formula	symmetry	case	observed	functional	remark	volume [Å³/atom]
InGaAsP	No. 115	+1.5% uniaxial strain along [001]	-	r2SCAN-L	-	24.4
CuAuAgIn	No. 131	-	-	SevenNet-0 (machine-learned potential)	-	17.4
ScV2B6	P6/mmm	-	-	PET-OMat-S (machine-learned potential)	-	8.5
Ta2AuAl	I4/mmm	-	-	DFT-LDA	-	16.2
SbTe2Se3	No. 6	-	-	DFT (PBEsol)	-	26.9
AcHgO6I	No. 149	-3% biaxial strain in the (0001) plane	-	DFT (PBEsol)	-	15.2
IrPtAl2	No. 67	-	-	r2SCAN+D3(BJ)	-	14.0
SrYCuSe3	No. 63	-	-	PET-OMat-S (machine-learned potential)	-	24.7
Hf2TaNbGe2	P-4m2	-	-	DFT (PBEsol)	-	17.9
RbScTe2	P63/mmc	-	-	HSEsol	-	32.9
Na2TaSBr5	No. 107	-	-	r2SCAN+rVV10	-	29.9
MgZn2S2Te	No. 156	-	-	DFT-LDA	-	22.8
SrPdMnGe2	No. 22	-	-	HISS	doubtful	20.3
InAl3P2As2	No. 115	+2% uniaxial strain along [110]	-	DFT (PBEsol)	-	23.0
PdNiSn4	No. 123	-	-	DFT (PBEsol)	-	21.1
CaAgMgSi2	I-4m2	-	-	DFT (r2SCAN)	-	19.8
orthorhombic Cu2GeSe3	No. 44	-1% biaxial strain in the (010) plane	unstrained Cu2GeSe3 (Cc): volume 21.48 Å³/atom (293 K, diffraction)	HSE12s	-	21.7
Ga3NAs2	I-4m2	-	-	DFT (r2SCAN)	-	18.4
LaAuOS	No. 129	-	-	DFT (PBEsol)	-	17.8
BaSe3	No. 7	-	BaSe3 (P-421m): volume 28.15 Å³/atom (diffraction)	r2SCANh+SOC	doubtful: it relaxed to a cell whose proportions differ from the given one's by over 8%	32.6
Cd4HgS4Se	No. 160	-	-	SG4	-	25.6
zinc-blende HgTe	-	-	volume 33.85 Å³/atom (diffraction)	SOGGA	-	34.1
YCuSn	No. 129	-	-	r2SCAN+SOC	-	22.0
Pt2AgAu5	I4/mmm	-2% uniaxial strain along [110]	-	EAM (force field)	-	16.3
YScIn2N4	No. 12	-2.4% biaxial strain in the (001) plane	-	DFT (r2SCAN)	-	12.5
AuInTe2	No. 122	-	-	hybrid DFT (HSE06)	-	33.2
Hf2MoPd	No. 123	-	-	SCAN	-	17.6
AlN	No. 136	-	AlN (P63mc): volume 10.43 Å³/atom (diffraction)	DFT-LDA	-	10.6
NbRuAl2	No. 123	-	-	hybrid DFT (HSE06)	-	14.9
GeSiC2	P-6m2	at 4.5 GPa	-	r2SCAN+rVV10	-	13.5
CsBrF2	R-3m	-1.5% biaxial strain in the (0001) plane	-	r2SCAN+D3(BJ)	-	22.5
SrIrCuZn	No. 160	-	-	DFT (r2SCAN)	-	21.2